Calculated properties

crystal  symmetry  case  experimental value  functional  work function [eV]
cubic Ta  #229  (110)-oriented surface, film 9.3 angstroms in thickness  work function = 4.8 eV (bcc, (110) face)  DFT-LDA  5.0